Calculated properties

| compound | space group | case | functional | remark | maximum zone-center phonon frequency (no LO-TO splitting) [cm⁻¹] | measured |
|---|---|---|---|---|---|---|
| hafnium ditelluride | P3̄m1, No. 164 | under uniaxial strain of -4.5% in the [11̄00] direction | optB88-vdW | without LO-TO splitting | 176 | - |
| InGa₂AlAs₄ | P4̄m2, No. 115 | under uniaxial strain of -2.4% in the [100] direction | DFT-PBEsol | without LO-TO splitting | 372 | - |
| Al2SbBi | R3m | - | DFT-PBEsol | without LO-TO splitting | 312 | - |
| aluminum nitride | - | +1.5% biaxial strain parallel to (0001), zero out-of-plane strain | r²SCAN+D3(BJ) | without LO-TO splitting | 727 | AlN (F-43m): highest zone-centre phonon = 646 cm⁻¹ (film, infrared spectroscopic ellipsometry) |
| TiTaC2 | Pmmn | +2.4% uniaxial strain along [100], other dimensions held | DFT (r2SCAN) | without LO-TO splitting | 648 | - |
| B2 YRh | Pm3̄m, No. 221 | - | PET-MAD-S 1.6 (machine-learned potential) | without LO-TO splitting | 151 | - |
| Mn₃Ni₃Ge₂ | R3̄m, No. 166 | - | SevenNet-l3i5 (machine-learned potential) | without LO-TO splitting | 275 | - |
| 4H diamond (carbon) | - | under uniaxial strain of +1.6% in the [0001] direction | DFT-PBEsol | without LO-TO splitting | 1304 | unstrained C (diamond, Fd-3m): highest zone-centre phonon = 1332 cm⁻¹ (single crystal, Raman) |
| SrLaCu₁₀ | P6/mmm, No. 191 | - | SevenNet-0 (machine-learned potential) | without LO-TO splitting | 258 | - |
| chalcopyrite magnesium silicon nitride | - | - | DFT (r2SCAN) | without LO-TO splitting | 887 | MgSiN2 (wurtzite-derived orthorhombic, Pna21): highest zone-centre phonon = 1026 cm⁻¹ (powder, Raman) |
| HfVO₄ | I4̄m2, No. 119 | - | PET-OMat-S (machine-learned potential) | without LO-TO splitting | 655 | - |
| Ga3Al2P5 | R3m | on the lattice of Ga3Al2As5 | PET-OMat-S (machine-learned potential) | without LO-TO splitting | 398 | - |
| CaMn2Sb2 | P-3m1 | - | DFT (r2SCAN) | without LO-TO splitting | 214 | - |
| LiInO2 | I41/amd | -3.6% biaxial strain in the (001) plane | PET-MAD-S 1.6 (machine-learned potential) | without LO-TO splitting | 668 | - |
| CdSiNSb | P3m1, No. 156 | under uniaxial strain of -0.75% in the [11̄00] direction | DFT-PBE | without LO-TO splitting | 836 | - |
| InGaP₂ | P3m1, No. 156 | - | DFT-PBEsol | without LO-TO splitting | 353 | InGaP2 (alloy, F-43m): highest zone-centre phonon = 372 cm⁻¹ (infrared transmission) |